DFT results

| formula | symmetry | case | expt. | theory | remark | result |
|---|---|---|---|---|---|---|
| (Na, Pb)-codoped SnS (10^19.46 and 10^19.4 cm⁻³, respectively) grown at 350 °C and an anion share of 1 | - | - | - | Our DFT code (r²SCAN) | - | log10 hole carrier concentration (cm-3) 19.72; acceptor ionization energy EA 0.00141 eV; log10 of the solid solubility limit in atoms/cm³ 20.21; supersaturation in energy terms -0.195 eV |
| Mg-doped AlN (10^16.2 cm⁻³) grown at 1200 °C with an anion share of 1 | - | - | - | VASP (PBEsol with hybrid band edges) | - | acceptor ionization energy EA 1.22 eV |
| Cu4LaTh | P6/mmm | - | - | DFT-r2SCAN | - | E_f -0.2 eV/atom |
| AcPt2Si2 | C2/m | (301) facet | - | DFT-r2SCAN | perhaps lowered by a distortion | surface formation energy 1.1 J/m² |
| neutral charge state of OV in 3C-SiC under an applied strain of (+0.8, +0.8, 0)% | - | - | - | ΔSCF r²SCAN with transition dipole from the orbitals | - | radiative lifetime 31.0 ns |
| Nb-doped MoSe2 (10^19.3 cm⁻³) grown at 1100 °C with an anion share of 0.75 | - | - | - | Our DFT code (r²SCAN) | in holes, at the solubility limit | log10 of the maximum achievable doping in cm⁻³ 21.01 |
| LiIrGa2 | Fm-3m | (111) surface | - | DFT-PBE | - | surface formation energy 0.8 J/m² |
| BiF7Pb2 | Cm | - | - | PBEsol, on the structure from r²SCAN, of the electrons alone, at long wavelengths | - | index of refraction (GGA-PBEsol) 1.871; birefringence Δn calculated with PBEsol 0.045 |
| Cd2Rh4Zr3 | I4/mmm | (001) facet | - | r²SCAN+rVV10 | - | surface formation energy 1.0 J/m² |
| LaRh6GaGe3 | P-6m2 | - | - | DFT-r2SCAN | - | calculated E_gap 0.0 eV |
| Ge3Nb2Ti3 | P3 | - | - | DFT-r2SCAN | - | ρ_calc 6.96 g/cm^3; cohesive energy 5.46 eV/atom; D(EF) 0.80 per eV per atom |
| TlCu5Se3 | P1 | - | - | DFT-r2SCAN | - | E_f -0.2 eV/atom |
| C2Hg2Ti3 | R-3m | - | - | DFT-r2SCAN | - | E_f -0.7 eV/atom |
| Nb3NiSi3 | Immm | - | - | DFT-PBEsol | - | ρ_calc 6.78 g/cm^3; D(EF) 0.22 per eV per atom |
| CaMg2PdSi | I4/mmm | (001) facet | - | DFT-r2SCAN | - | surface formation energy 0.6 J/m² |
| BLaNi4 | P6/mmm | - | volume = 13.90 Å³/atom (diffraction) | DFT-r2SCAN | - | V/N 13 Å³/atom |
| Pt/Co3/Ag2 stack under −1.5% strain | - | - | - | DFT-PBEsol | - | magnet + cap strain energy 2.34 J/m² |
| HfO2: monoclinic HfO2 with 1 Ti added, and 1 Hf and 1 O removed, structure aee370 | - | - | - | Our DFT code (PBEsol) | - | energy relative to the initial configuration -0.55 eV |
| TiC electrode on a HfO2/SiO2 gate dielectric (2.9 nm/0.4 nm) with oxygen, contact and second planes containing respectively 3 nitrogen, 4 gallium and 2 boron | - | - | - | Our DFT code (PBE) | - | Vth 0.498 V; log₁₀ of the gate dielectric leakage -8.36 A/cm²; sheet carrier concentration in the channel 3.03 10¹²/cm²; effective work function of the gate electrode (Φm,eff) 4.70 eV; ideal work of separation 4.28 J/m² |
| O6SbThTl | P312 | - | - | r²SCAN+rVV10 | - | magnetic moment 0.0 μ_B/atom |
| CsCl-type thorium monotelluride | - | (210) facet | - | DFT-r2SCAN | - | work function φ 3.4 eV |
| NiSi2 on Si, type B, Pt first, 1/3 Al in plane 1, doped to 3 × 10²⁰ cm⁻³ | - | - | - | DFT-PBE | - | ideal work of separation 1.93 J/m² |
| AlSiSr | P-6m2 | - | - | r²SCAN+rVV10 | - | magnetic moment 0.0 μ_B/atom |
| Ce7N8Te2 | C2/m | - | - | r²SCAN+rVV10 | - | calculated E_gap 1.1 eV |